As measured, CrOCl (Pmmn) has a band gap of 2.8 eV. Within r²SCAN0, CrOCl (Pmmn, No. 59) (at the r2SCAN+U+rVV10 geometry) is found to have a calculated VBM–CBM gap of 4.7 eV.
CaSi2B2O8 (Pnma) (on the r2SCAN+D4 structure) was studied in r²SCAN, where its high-frequency relative permittivity equals 2.71.
Measurements on Co2FeSi (Fm-3m) find a = 5.64 Å (298 K). Within rev-vdW-DF2, full-Heusler Co₂FeSi is found to have a unit-cell edge length a of 5.594 Å.
Within PET-MAD (a learned potential that was trained on r²SCAN), at its own relaxed structure and not DFT's, PtCu3 (Pm-3m) is found to have a cell volume per atom of 13 Å^3/atom.
Measurements on TiB (Pnma) find a = 6.14, b = 3.06, c = 4.57 Å (polycrystal, Debye-Scherrer X-ray powder diffraction, on the paper's own axes). TiB (Pnma) was studied in HSE06, where its unit-cell edge length a equals 6.075 Å, its cell parameter along the b axis equals 3.033 Å and its c lattice constant equals 4.538 Å.
Measurements on La3CuGeSe7 (P63) find a band gap of 2.0 eV (hexagonal, approximate value). La₃CuGeSe₇ (P6₃, No. 173) was studied in r²SCAN0, where its calculated min. direct gap equals 3.23 eV.
Within B3LYP, chernovite-(Y) (YAsO₄) (geometry: r2SCAN) is found to have a calculated min. direct gap of 6.36 eV.
In the lab, AgBiP2S6 (P-1) shows a band gap of 1.7 eV (powder, 295 K, diffuse reflectance). AgBiP₂S₆ (P1̄, No. 2) (structure relaxed with r2SCAN+rVV10) was studied in G₀W₀@r²SCAN, where its calculated VBM–CBM gap equals 2.1 eV.
blythite (Mn₅Si₃O₁₂) was studied in B3LYP, where its net spin moment equals 1.1 μ_B/atom.
When EuS (Fm-3m) is measured, the zone-centre TO phonon is 186.5 cm⁻¹ (cubic, 2 K, IR measurement). Within AM05, rock-salt EuS (remark: without LO-TO splitting) is found to have a top zone-centre optical mode of 216 cm⁻¹.
Within revPBE, alpha-CsPbCl₃ is found to have a ΔEf of -1.5 eV per atom.
Experimentally, Ta2AlC (P63/mmc) has a shear modulus of 121 GPa (polycrystal, experiment), a Young's modulus of 292 GPa (211 MAX phase) and a Poisson's ratio of 0.2 (211 MAX phase). Ta₂AlC MAX phase (P6₃/mmc, No. 194) was studied in r²SCAN+D3, where its isotropic shear modulus equals 133 GPa, its Young's modulus of a randomly oriented polycrystal equals 331 GPa, its ν_iso equals 0.243, its elastic tensor component C11 equals 368 GPa, its elastic tensor component C12 equals 139 GPa and its elastic tensor component C13 equals 138 GPa.